formula; symmetry; case; theory; remark; net moment [μB per atom]; experiment
LaNd2SnO; P4/mmm, no. 123; +2% biaxial strain in the (001) plane; HSE06; doubtful: the run may have ended in a false, metastable or unconverged electronic or spin state; 1.59; -
RuCo3Ag; R3m, no. 160; -; rSCAN; -; 1.34; -
NaCrSe2; P-3m1, no. 164; -; MGGAC; -; 0.75; NaCrSe2 (R-3m): saturation moment per atom = 0.75 μB (single crystal, in a saturating field, 2 K, SQUID magnetometry)
V2MoO6; P-31m; +1.2% biaxial strain in the (0001) plane; r2SCAN; -; 0.44; -
Ni3Co4Al; P4/mmm, no. 123; on the lattice of Ti3Co4Al; PBEsol; -; 0.96; -
Mn2RuAuSb2; P-4m2, no. 115; +3% uniaxial strain along [110], other dimensions held; PBEsol; -; 1.20; -
TiMoS2Te2; P-6m2, no. 187; on the lattice of ZrMoS2Te2; revTPSS; -; 0.04; -
FeCoB2; P1, no. 1; -; r2SCAN; doubtful; 0.26; -
WCoNi6; P4/mmm, no. 123; -; r2SCAN; -; 0.35; -
TaMoIr2Co4; Cmmm, no. 65; -1.5% uniaxial strain along [001]; r2SCAN; -; 0.29; -
MgSc2Co; P4/mmm, no. 123; -; HSE06; -; 0.26; -
FeIr3; Pm-3m; +0.8% uniaxial strain along [001]; LDA; -; 0.00; -
RuCo2Ni; Cm, no. 8; -; LDA; -; 0.53; -
FePt2Pd6; C2/m, no. 12; +4.5% shear strain between [001] and [010]; HSE06; -; 0.73; -
Rb2FeF5; P4/mmm, no. 123; -; DD-r2SCANH; -; 0.00; -
C4H16Cl4FeN2; P2_1/c, no. 14; -; PBEsol+SOC; -; 0.15; -
Ti4CoCu8Al3; P4/mmm; -; PBEsol; -; 0.22; -
MnC18N5H16O4; P-1, no. 2; +1.5% uniaxial strain along [001]; HSE06; -; 0.09; -
CoSi4O10; P4/ncc; -; HSE06+D3; -; 0.20; -
CeCoSb2; P4/nmm; spins up-up-down-down; PBEsol; -; 0.00; -
Ir2CoAl3; P4/mmm; -; r2SCAN; -; 0.07; -
Nb3Co; P4/mmm, no. 123; on the lattice of Nb3Ru; v2-sregTM; -; 0.29; -
Cr5Si; Cmmm, no. 65; at 5 GPa; N12; -; 0.28; -
Co8Al; I4/mmm, no. 139; spins alternating (001) planes; PBEsol; -; 0.00; -